{"compound": "rhombohedral Ta2WCo9", "space_group": "R3m", "method": "MACE-MPA-0 (machine-learned potential)", "elastic stiffness constant C44 [GPa]": 98.06, "Voigt-Reuss-Hill Poisson ratio ν_VRH": 0.297, "polycrystalline longitudinal sound velocity [km s⁻¹]": 5.638, "aggregate shear-wave velocity V_S [km s⁻¹]": 3.032, "Debye temperature derived from elastic moduli [K]": 440.3}
{"compound": "polar orthorhombic hafnia", "space_group": "Pca2_1", "system": "under biaxial strain of -1.2% in the (001) plane", "method": "SevenNet-l3i5 (machine-learned potential)", "strain energy per atom [meV per atom]": 4.691, "average in-plane stress (tensile positive) [GPa]": -5.648}
{"compound": "Hg4SnSeTe4", "space_group": "R3m", "method": "PBEsol", "remark": "doubtful", "density of electronic states g(E) within roughly 0.2 eV on either side of the Fermi level [states/eV per atom]": 0.363}
{"compound": "rhombohedral Li2SnWTe6", "space_group": "R3", "method": "PBEsol", "formation energy from the elements [eV per atom]": -0.2}
{"compound": "tetragonal BiBa2NbO6", "space_group": "P4/mmm", "method": "r2SCAN", "formation energy from the elements [eV per atom]": -2.6}
{"compound": "cubic perovskite cesium magnesium fluoride", "method": "PBEsol", "formation energy from the elements [eV per atom]": -3.2}
{"compound": "monoclinic tungsten(VI) oxide", "space_group": "P2_1/c", "system": "under biaxial strain of -1% in the (001) plane", "method": "PBEsol", "lattice constant a [Å]": 7.539, "cell length b [Å]": 7.424, "unit-cell edge length c [Å]": 7.742, "ρ_calc [g/cm³]": 7.108, "mean nearest-neighbour (NN) spacing [Å]": 1.810, "shortest O–neighbor distance in the first coordination shell [Å]": 1.782, "experiment": "WO3 (monoclinic, P21/c): a = 7.297, b = 7.528, c = 7.68 Å (powder, P21/n setting, XRD Rietveld refinement, on the paper's own axes); unstrained WO3 (P21/c): density = 7.16 g/cm³ (crystalline, approximate)"}
{"compound": "trigonal Mg4SeTe3", "space_group": "P3m1", "system": "under biaxial strain of -0.5% in the (0001) plane", "method": "LDA", "remark": "without LO-TO splitting", "highest optical phonon frequency at Γ [cm^-1]": 311}